Computed values

Crystal	Symmetry	System	experiment	Method	Result
Ni₄AgCuSn₂	#123	+0.75% shear strain between [100] and [001]	-	LDA	density of states within about 0.2 eV of the Fermi level 0.612 states/eV per atom
layered LiCoO2	R-3m	-	-	PBE	theoretical band gap 1.1 eV
Ti₃S₅Se	-	two-dimensional (2D) nanosheet, on the lattice of Hf3S5Se	-	r2SCAN	theoretical smallest direct gap 0.680 eV
cubic SrF2	Fm-3m	-	volume = 15.54 Å³/atom (diffraction)	PBEsol+D3(BJ)	volume 16 Å³/atom